PBEsol run on GdSi₄Y in I-4m2, [001]–[100] shear strain: +1.12% finished: net spin moment = 1.13 μB per atom
PET-OMat-S (machine-learned potential) run on AlNiRuTi in P4mm (remark: without LO-TO splitting) finished: highest-frequency Γ mode without LO–TO splitting = 390 cm⁻¹
PBEsol+U run on BST50 in P4/mmm (remark: doubtful) finished: directionally averaged hole effective mass (harmonic mean) = 1.115 m_e
HSE06+D3(BJ) run on Al2NCl, sheet, +1.5% biaxial strain in its plane finished: theoretical smallest valence-to-conduction band gap at the same k-point = 3.634 eV
CHGNet 0.3.0+D3(BJ) (machine-learned potential) run on gallium(II) sulfide in P-6m2 finished: V/N = 20.7 A^3/atom; vs measured: GaS (P63/mmc): volume 21.57 Å³/atom (diffraction)
MACE-MPA-0 (machine-learned potential) run on PbSSnTe in P2₁/m finished: V/N = 30.1 A^3/atom
PET-OMat-S (machine-learned potential) run on Ti3Cu in Pm-3n (remark: without LO-TO splitting) finished: highest-frequency Γ mode without LO–TO splitting = 293 cm⁻¹
PBE run on As₂FeLiO₇ in C2 finished: maximum spin magnetic moment on a single atom = 4.014 μ_B; vs measured: ordered moment 4.28 μB (for Fe, incommensurate spiral structure, neutron powder diffraction)
HSE06 run on BrClP₂Zr₂, two-dimensional crystal (remark: doubtful: the step to a band edge, which was taken from another method's bands, may not hold here) finished: ionisation energy = 4.23 eV
SevenNet-0 (machine-learned potential) run on AlAs₅Ga₆P₂ in R3m, under uniaxial strain of +1% in the [0001] direction finished: V/N = 23.0 A^3/atom
rev-vdW-DF2 run on MoTe₄W in P-6m2, at a pressure of 3 GPa finished: wavenumber of the lowest-lying optical phonon at the Brillouin zone centre (negative if imaginary) = 32.89 cm⁻¹
optB88-vdW run on Ge₂HgSnTe₅ in P3m1 finished: density of states N(E) averaged over approximately EF ± 0.2 eV = 0.679 states/eV per atom